First-principles data

r²SCAN run on FeCa15S16 (I4/mmm) finished: cell volume per atom = 22.7 Å^3/atom
r²SCAN run on thallium(I) orthoborate (Tl3BO3) (P6_3/m) finished: cell volume per atom = 20.1 Å^3/atom; vs observed: volume 20.09 Å³/atom (diffraction)
r²SCAN run on TlKO2 (R-3m) finished: cell volume per atom = 15.7 Å^3/atom
r²SCAN run on Ga2Mg2La (P4/mmm) finished: cell volume per atom = 23.1 Å^3/atom
PBEsol run on BaAlGeH (P3m1) finished: cell volume per atom = 20.6 Å^3/atom; vs observed: volume 21.32 Å³/atom (300 K, diffraction)
r²SCAN run on Ga27As26Te (F-43m) finished: cell volume per atom = 23.1 Å^3/atom
r²SCAN+rVV10 run on W2B (I4/mcm) finished: cell volume per atom = 12.2 Å^3/atom; vs observed: volume 12.26 Å³/atom (diffraction)
r²SCAN+rVV10 run on LaGeBr (P-3m1) finished: cell volume per atom = 29.2 Å^3/atom
r²SCAN run on Mg2LaSi2 (P4/mmm) finished: cell volume per atom = 21.7 Å^3/atom
r²SCAN run on CdIr2Zr2 (Immm) finished: cell volume per atom = 18.9 Å^3/atom
r²SCAN run on tantalum borate (TaBO4) (I4_1/amd) finished: cell volume per atom = 8.8 Å^3/atom; vs observed: volume 8.82 Å³/atom (diffraction)
r²SCAN run on zinc-blende ZnS finished: cell volume per atom = 19.6 Å^3/atom; vs observed: volume 20.51 Å³/atom (diffraction)
r²SCAN run on Zn16NS15 (I-43m), non-spin-polarized finished: cell volume per atom = 18.9 Å^3/atom
r²SCAN run on ordered Ba0.0625Ca0.9375S (Im-3m) finished: cell volume per atom = 23.8 Å^3/atom
r²SCAN run on Zn16S15F (I-43m) finished: cell volume per atom = 19.4 Å^3/atom
HSE06 run on AuLu8Na7S16 (C2) finished: cell volume per atom = 22.3 Å^3/atom